Calculated properties

compound  symmetry  case  observed  functional  average volume per atom [A^3/atom]
In6SbAs2P3  P31m  -1% biaxial strain in the (0001) plane  -  DFT (PBE)  28.6
trigonal AlCuTe2  P3m1  biaxially strained by +0.5% in the (0001) plane  -  DFT-LDA  26.3
hexagonal SnYPI2  P-6m2  P = 6 GPa  -  DFT-LDA  32.0
InBr  Pm-3m  -  InBr (Cmcm): volume 32.67 Å³/atom (diffraction)  PET-MAD-S 1.6 (machine-learned potential)  31.5
C54 TiSi2  -  biaxially strained by +1% in the (001) plane  unstrained TiSi2 (Fddd): volume 14.14 Å³/atom (diffraction)  DFT-LDA  13.8
Ca2PbSnF8  P4mm  -  -  PBE+D3(BJ)  15.4
orthorhombic In7BAs8  Pmm2  -  -  DFT (PBEsol)  26.1
Sr2TiVO6  P4/mmm  -  -  DFT (PBEsol)  11.5
InTi2C MAX phase  -  P = 3 GPa  -  DFT (PBEsol)  14.4
orthorhombic Ti5Hf3Si8  Pmm2  P = 5 GPa  -  DFT (PBEsol)  15.0
2H-WSSe  -  -  -  GFN1-xTB (tight binding)  17.8
Ge2SiC  P-4m2  -  -  optB86b-vdW  16.6
w-BN  P63mc  -0.75% biaxial strain in the (0001) plane  unstrained BN (F-43m): volume 5.91 Å³/atom (diffraction)  PET-OMAD-S (machine-learned potential)  5.8
trigonal Ge3Si5  P3m1  -  -  DFT (PBE)  21.7
tetragonal Al2In3P5  I-4m2  biaxially strained by +1% in the (001) plane  -  GFN1-xTB (tight binding)  24.5
VFe  Pm-3m  -  volume 12.32 Å³/atom (diffraction)  DFT (PBEsol)  11.4
MgZnO2  P3m1  +2% biaxial strain in the (0001) plane  -  LAK  12.3
monoclinic RhCoPb3O6  C2/c  -  -  PBE+U  14.9
RuPtAgAl  P-43m  -  -  DFT (PBEsol)  14.6
tetragonal MoVSe5  I4mm  -  -  DFT (PBE)  36.1
orthorhombic SnNiCe  Pnma  -  volume 21.77 Å³/atom (diffraction)  MACE-MPA-0 (machine-learned potential)  21.4
rhombohedral SnCo7O12  R-3  -  -  PBE+U  9.2
trigonal V3K3C2O12  P31m  -  -  PBE+U  12.6
tetragonal TaAlSn2O6  P4/mmm  -  -  MS2  11.9